Compound, Symmetry, System, Theory, Remark, Result, measured
ScMn3Ni8, P3m1, "Fe substituting for Mn (next to 3 Mn, 12 Ni and 1 Sc), 1 in 9", DFT-PBEsol, -, length of lattice vector a 4.669 Å; lattice constant c 7.595 Å; mean distance between the dopant and its 16 nearest neighbours 2.739 Å; atomic volume change ΔΩ/Ω_0 -0.315 %, -
beta-GaSe, -, "point defect Na_Se, 1 of 16 replaced", r2SCAN+D3(BJ), doubtful, substitutional energy 2.19 eV, -
Se3W, P21/m, -, DFT-HSE06, -, electronic density of states near the Fermi level (within about 0.4 eV) 0.279 states/eV per atom, -
Cu4La5Zn, P4/mmm, "(101) facet, d_slab = 10.6 Å", DFT-PBEsol, -, electronic density of states near the Fermi level (within about 0.2 eV) 0.975 states/eV per atom, -
B19 WIr, Pmma, -, DFT-r2SCAN, -, length of lattice vector a 4.465 Å; b-axis lattice constant 2.771 Å; lattice constant c 4.834 Å; density 20.88 g/cm^3; mean nearest-neighbor separation 2.725 Å; minimum atomic pair distance r_min 2.725 Å, "a = 4.452, b = 2.76, c = 4.811 Å (diffraction, on the paper's own axes)"
Mo3N4Ta2W, P4mm, "(110) facet, d_slab = 8.5 Å", DFT-HSE06, -, workfunction 3.61 eV, -
MoCu3Te4, P-43m, "neutral Cu interstitial, 32-atom cell", r2SCAN+SOC, -, electronic density of states near the Fermi level (within about 0.4 eV) 0.708 states/eV per atom, -
AuBi2Cu5Sn4, P3m1, "neutral point defect V_Sn (site 2 of 4), supercell size: 36 atoms", DFT-r2SCAN, -, electronic density of states near the Fermi level (within about 0.4 eV) 0.371 states/eV per atom, -
Hf3RhS6, R-3, -, TM, doubtful: it includes the strain energy of another functional's geometry, enthalpy of formation -1.44 eV atom⁻¹, -
Hg3Zn2Te5, I-4m2, -, DFT-HSE06, -, computed minimum direct energy gap 0.648 eV, -
GaInO6W, P-421m, -, DFT-HSE06, -, length of lattice vector a 4.689 Å; lattice constant c 9.230 Å; density 7.600 g/cm^3; mean nearest-neighbor separation 1.934 Å; minimum atomic pair distance r_min 1.891 Å, -
Al6AsSb5, C2, "(100) facet, d_slab = 6.4 Å", HSE12, doubtful: it includes the strain energy of another functional's geometry, surface formation energy 0.69 J m⁻², -
ordered GaP0.75Sb0.25, Cm, "(010) facet, d_slab = 4.0 Å", HISS+SOC, doubtful: it includes the strain energy of another functional's geometry, surface formation energy 0.59 J m⁻², -
O6PbSnTi2, Amm2, "point defect Mn_Ti, 1 of 8 replaced", DFT-r2SCAN, -, total magnetization of the cell 3 μ_B; max. atomic spin moment m_s 2.410 μ_B, -
Al2Ga4N3P3, P2, "point defect Zn_Al (site 1 of 2), 1 of 8 replaced", DFT-PBEsol, -, length of lattice vector a 4.935 Å; b-axis lattice constant 4.999 Å; lattice constant c 7.822 Å; mean distance between the dopant and its 2 nearest neighbours 2.075 Å; atomic volume change ΔΩ/Ω_0 -0.101 %, -
O4SrTe, C2/c, -, HSE03, -, computed bandgap 2.88 eV, -